DFT results

PBEsol run on La2AuAgAl6 [P4mm], uniaxially strained by +1% along [010] finished: electronic density of states near the Fermi level (within about 0.2 eV) = 0.259 states/eV per atom, energy relative to the unstrained structure = 0.704 meV atom⁻¹, uniaxial stress (+ tensile, − compressive) = 1.143 GPa
HSEsol run on Sn2SSe [Pmn21], (010) biaxial strain, ε∥ = +2%, ε⊥ = 0 finished: calculated Eg (direct) = 1.449 eV
B3LYP run on alpha-FePO4 (remark: not the ground state) finished: net magnetic moment μ = 0.8 Bohr magnetons per atom
HSE06 run on RuGe [F-43m] finished: calculated band gap = 0.7 eV; vs lab value: RuGe (B20 cubic, P213): band gap = 0.15 eV (ceramic, electrical resistivity)
PBEsol run on ZrTi5 [P-6m2], +2% uniaxial strain along [11-20] finished: atomic volume = 18 Å³ per atom
PBE run on Li2CoMn3O8 [R-3m], uniaxially strained by +1% along [11-20] finished: net magnetic moment μ = 0.6 Bohr magnetons per atom
PBE run on NbCrN2 [P-6m2] finished: electronic density of states near the Fermi level (within about 0.2 eV) = 0.593 states/eV per atom, average band velocity magnitude at EF = 2.191 10⁵ m/s, highest spin magnetic moment among all atomic sites = 0.724 μ_B
PET-OMat-S (machine-learned potential) run on TiTaNb5Ru7 [Amm2] finished: E_form = -0.3 eV per atom
HSE06@PBE run on GeSiO4 [I41md] finished: calculated Eg (direct) = 4.488 eV
PBEsol run on MoRu3 [Imm2] finished: electronic density of states near the Fermi level (within about 0.2 eV) = 0.844 states/eV per atom, average band velocity magnitude at EF = 4.956 10⁵ m/s
MACE-MPA-0 (machine-learned potential) run on GeSi2S6 [C222] finished: atomic volume = 29 Å³ per atom
PBE run on CdZn4S5 [R3m] finished: E_form = -0.7 eV per atom
WC run on InGaAlP3 [P3m1], uniaxially strained by -2.25% along [1-100] finished: calculated band gap = 0.8 eV
r2SCAN run on CoNi3CuAl5 [P4mm] finished: electronic density of states near the Fermi level (within about 0.2 eV) = 0.330 states/eV per atom, electron spin polarization in an energy window around EF = 2.86 %, highest spin magnetic moment among all atomic sites = 0.772 μ_B
PBEsol run on ZnTe [F-43m] finished: crystal density = 5.726 g/cm^3, ⟨dNN⟩ = 2.629 Å, lattice constant a = 6.072 Å, mean distance d_avg of the 4 nearest atoms from the Te site = 2.629 Å; vs lab value: density = 5.636 g/cm³ (300 K), a = 6.08 Å (zincblende (B3))
PBE run on Na4Au2SbAs [Amm2] finished: crystal density = 5.716 g/cm^3, ⟨dNN⟩ = 2.834 Å, lattice constant a = 5.881 Å, b lattice parameter = 9.163 Å, c = 7.360 Å, mean distance d_avg of the 4 nearest atoms from the Au site = 2.778 Å
PBEsol run on WMoO6 [Cmm2], uniaxially strained by -3% along [001] finished: atomic volume = 14 Å³ per atom
rev-vdW-DF2 run on W2Ta2SeTe7 [Pm] finished: crystal density = 9.229 g/cm^3, ⟨dNN⟩ = 2.702 Å, lattice constant a = 6.192 Å, b lattice parameter = 3.579 Å, c = 13.82 Å, lattice angle β of the conventional cell = 90.40 °
PBEsol run on BaCaHf2O6 [I-42m], at 1.5 GPa finished: lattice constant a = 5.690 Å, c = 8.282 Å, crystal density = 7.809 g/cm^3, ⟨dNN⟩ = 2.174 Å, min. Hf–1NN distance = 2.070 Å, largest Hf–ligand distance in the first coordination shell = 2.074 Å
PBEsol run on cubic perovskite PbSnO3, uniaxially strained by +1% along [001] (remark: doubtful) finished: hole effective mass mh* harmonically averaged over directions = 1.422 m₀
PBEsol run on cubic SrSnO3 [Pm-3m] finished: conduction-band effective mass = 0.19 m₀
PBEsol run on Sn2Ge3Si7 [Cm], uniaxially strained by +3% along [001] finished: atomic volume = 23 Å³ per atom
LDA run on SrPbP [P-6m2] finished: electronic density of states near the Fermi level (within about 0.2 eV) = 0.337 states/eV per atom, average band velocity magnitude at EF = 6.516 10⁵ m/s
PBEsol run on NiO [Fm-3m], -0.8% biaxial strain in the (110) plane (remark: not the ground state) finished: net magnetic moment μ = 0.8 Bohr magnetons per atom